NaInS$_{2}$ (sodium indium sulfide) [Pna2$_{1}$, #33]
functional: GGA-PBE
hole mass (harmonic mean over directions): 0.770 m_e

LaSn2 [Cmmm]
functional: MS2
density of states within about 0.2 eV of the Fermi level: 0.496 states/eV per atom

ordered W$_{0.25}$Mo$_{0.75}$N [P$\bar{6}$m2, #187], +3% biaxial strain in the (0001) plane
functional: r²SCAN
volume: 10.5 Å³ per atom

HfVS$_{4}$ (hafnium vanadium sulfide), two-dimensional structure
functional: HSE
largest spin moment on one atom: 1.421 μB

tungsten trisulphide [P4/ncc, #130]
functional: PBE0@PBE
calculated band gap: 2.03 eV

nickel titanium [P4/mmm, #123]
functional: GGA-PBE
density of states within about 0.2 eV of the Fermi level: 1.381 states/eV per atom
mean Fermi velocity: 3.366 10⁵ m/s

InGa3Al2P6 [Cm], +0.8% biaxial strain in the (100) plane
functional: HSE06@PBE
calculated smallest direct gap: 2.133 eV

ordered Mg$_{0.75}$Zn$_{0.25}$O [P4/mmm, #123], -4.5% uniaxial strain along [001]
functional: revPBE+D3(BJ)
calculated smallest direct gap: 3.965 eV

Ta$_{5}$AlSiC$_{3}$ [R3m, #160]
functional: SevenNet-l3i5 (machine-learned potential)
lowest optical phonon at the zone centre (negative if imaginary): 47.07 cm⁻¹

intermetallic La$_{2}$Fe$_{2}$Zn$_{3}$Pb [Cmcm, #63]
functional: GGA-PBE
net magnetic moment: 0.48 μB per atom

VWC$_{2}$ (vanadium tungsten carbide) [Pmm2, #25]
functional: MACE-MPA-0 (machine-learned potential)
volume: 9.8 Å³ per atom

AlSe, sheet, +1.5% uniaxial strain along a shortest lattice vector
functional: HSE06@PBE
calculated smallest direct gap: 3.135 eV

Sn$_{2}$CGe [Pm, #6]
functional: GGA-PBEsol
remark: doubtful
density of states within about 0.2 eV of the Fermi level: 0.383 states/eV per atom

TaSbO$_{5}$ [P2/m, #10]
functional: GGA-PBEsol
formation energy: -2.09 eV per atom

manganese difluoride [P4$_{2}$/mnm, #136], on the lattice of NiF2
functional: GGA-PBE
mean distance to the nearest neighbour: 1.991 Å
mean distance from the Mn site to its 6 nearest neighbours: 2.031 Å

PbCaZr$_{2}$O$_{6}$ (lead calcium zirconium oxide) [P4/mmm, #123]
functional: r2SCANh
calculated band gap: 3.99 eV

ordered Ba$_{0.5}$Sr$_{0.5}$ZrO$_{3}$ [Fm$\bar{3}$m, #225]
functional: MACE-MPA-0 (machine-learned potential)
formation energy: -3.36 eV per atom

TaCSi [P3212]
functional: GGA-PBE
formation energy: 0.42 eV per atom

fcc iron [Fm$\bar{3}$m, #225]
functional: BLYP
remark: not the ground state; doubtful: the cell isn't fully relaxed
net magnetic moment: 2.50 μB per atom
observed: Fe (fcc, Fm-3m): saturation moment per atom 2.5 μB (film, metastable fcc, epitaxial, high-spin, lattice constant 3.65 A)

Zr3TiO8 [Pmm2]
functional: rSCAN
remark: doubtful
mean electron effective mass: 2.73 electron masses

Li2TiMoO6 [R3], on the lattice of Li2HfMoO6
functional: GGA-PBE
mean distance to the nearest neighbour: 1.880 Å
mean distance from the Ti site to its 6 nearest neighbours: 2.044 Å

ordered Cd$_{0.2}$Zn$_{0.8}$S [P3m1, #156]
functional: MS2
calculated band gap: 1.87 eV
observed: Cd0.2Zn0.8S (alloy, F-43m): band gap 3.25 eV (film, 190 nm, optical absorption)

ordered In$_{0.5}$Al$_{0.5}$SbN$_{2}$ [P3m1, #156]
functional: optB88-vdW
volume: 16.7 Å³ per atom

ordered Ga$_{0.5}$In$_{0.5}$As$_{0.5}$Sb$_{0.5}$ [R3m, #160]
functional: LDA
lowest optical phonon at the zone centre (negative if imaginary): 42.37 cm⁻¹